DFT results

[r2SCAN] ordered Ge0.4Si0.6 (space group Imm2): calculated band gap E_g = 0.59 eV
[PET-OMAD-S (machine-learned potential)] Al3As3GaP (space group Pmm2): mean atomic volume = 22.2 Å³/atom
[PBE] ordered W0.5Mo0.5Ru3 (space group P-6m2), -4.5% (11-20) biaxial strain: cell parameter a = 5.382 Å, c lattice constant = 4.164 Å, density ρ = 13.50 g/cc, average nearest-neighbor distance ⟨d_NN⟩ = 2.617 Å, shortest Mo–neighbor distance in the first coordination shell = 2.613 Å, distance from Mo to its farthest first-shell neighbor = 2.878 Å
[optB88-vdW] C2Cs2Pt (space group P-3m1): mean atomic volume = 29.8 Å³/atom [experiment: volume = 28.71 Å³/atom (diffraction)]